Calculated properties

Mo2Se5 in C2/m | r2SCAN+rVV10 | formation energy: -0.63 eV per atom
B20 FeGe in P213 | r²SCAN | calculated density: 8.10 g/cm^3 | decomposition energy ΔEd (compound minus competing phases): 164 meV atom⁻¹ | cohesion energy: 4.16 eV per atom | DOS at the Fermi level: 0.30 per eV per atom
NbCu3BaO5 in P1, nonmagnetic calculation | r²SCAN | calculated density: 5.83 g/cm^3 | cohesion energy: 5.39 eV per atom
Mo2OBr2 in C2/m | r2SCAN+U+rVV10 | cell volume per atom: 23.1 Å³ per atom
Co2IBr3 in P2221 | r2SCAN+U | calculated density: 4.05 g/cm^3 | decomposition energy ΔEd (compound minus competing phases): 13 meV atom⁻¹
CaCo3Cu5 in P3m1 | r²SCAN | formation energy: -0.04 eV per atom
CrBiGeO5 in P2_12_12_1 | r2SCAN+U+rVV10 | calculated energy gap: 2.33 eV
MoVTi4C3N3 in P6_3mc | r²SCAN | net magnetization: 0.00 μ_B/atom
PbMoO4 in P-1 | r²SCAN | net magnetization: 0.00 μ_B/atom
CoFeVO5 in Pnma | r2SCAN+U | calculated density: 3.99 g/cm^3 | decomposition energy ΔEd (compound minus competing phases): 37 meV atom⁻¹
InMg2CuSe4 in I-4 | r2SCAN+rVV10 | calculated density: 4.48 g/cm^3 | cohesion energy: 3.63 eV per atom
MgIn2Ga in Pmm2 | r²SCAN | net magnetization: 0.00 μ_B/atom
Ti6MnGe in Pmmn | r²SCAN | cell volume per atom: 16.4 Å³ per atom
AlGa3N4 in Pmn2_1 | an optimally tuned hybrid (PBE-based) | tuned short-range exact-exchange admixture: 24.0 % | spatial spread of the Wannier orbital on which the hybrid functional is tuned: 1.76 Å²
ZnNi2ZrO5 in Pmma | r2SCAN+U | net magnetization: 0.00 μ_B/atom
AuIn2Bi in P-3m1 | r2SCAN+rVV10 | bulk modulus B: 64 GPa
Ba2HfReN5 in Cmcm | r²SCAN | formation energy: -1.13 eV per atom
GeTcO4 in Pmn2_1 | HSE | site magnetic moment (max.): 1.64 μB | magnetization: 0.00 T | magnetic energy difference ΔE = E_other − EFM (lowest-energy other order): -145 meV per magnetic atom
CrAuF3 in P-1 | r2SCAN+U | calculated energy gap: 0.00 eV
CaIrO3 in Pnma | r²SCAN | bulk modulus B: 194 GPa [experimental value: bulk modulus 198 GPa (single crystal, single-crystal compression to 8 GPa)]
GeSi2Te5 in Pc | r2SCAN+rVV10 | cell volume per atom: 31.8 Å³ per atom
Fe14Mn2CaO24 in C2/m | r2SCAN+U, by a search for non-collinear orders | total magnetic moment allowing for noncollinear order: 40.00 μB per formula unit
GeS2 in F222 | r2SCAN, harmonic | r2SCAN frequency of the lowest optical mode at Γ (negative values denote imaginary frequencies): 8 cm^-1 | r2SCAN frequency of the highest-lying Γ phonon before the LO-TO correction: 453 cm^-1 | phonon cutoff frequency from r2SCAN: 453 cm^-1
UAu2Te6 in P4/nmm | r2SCAN+rVV10 | net magnetization: 0.00 μ_B/atom
InMg3N3 in P2_1/c | r²SCAN | net magnetization: 0.00 μ_B/atom
Zr3Os3Si2B in P-62m | r²SCAN | calculated density: 11.19 g/cm^3 | cohesion energy: 7.15 eV per atom | DOS at the Fermi level: 0.38 per eV per atom
Au2MgS2 in P-1 | r2SCAN+rVV10 | cell volume per atom: 21.6 Å³ per atom
Be2Mn2Ba2As2Te3 in I-4m2 | r2SCAN+rVV10 | net magnetization: 0.00 μ_B/atom
In2SiSe5 in Cmc2_1 | r2SCAN+rVV10 | cell volume per atom: 27.6 Å³ per atom
YRu3P4 in P21/m | PET-OMat, harmonic, on a structure that the potential relaxed and DFT didn't | lowest zone-center optical phonon frequency (MLIP, imaginary shown as negative): 24 cm^-1 | ML-potential frequency of the top Gamma-point phonon excluding the LO shift: 472 cm^-1 | MLIP-predicted frequency of the softest cell-doubling mode (negative for an unstable mode): 12 cm^-1 | most negative phonon frequency (MLIP, 0 if no imaginary modes): 0 cm^-1 | upper limit of the phonon spectrum predicted by an ML potential: 472 cm^-1 | MLIP-predicted mean phonon wavenumber: 248 cm^-1
W3Al2N6 (11-22) in P6_322 | r²SCAN | γ_surf: 2.99 J m⁻²
ScHfC2N5 in C2 | r2SCAN+rVV10 | net magnetization: 0.00 μ_B/atom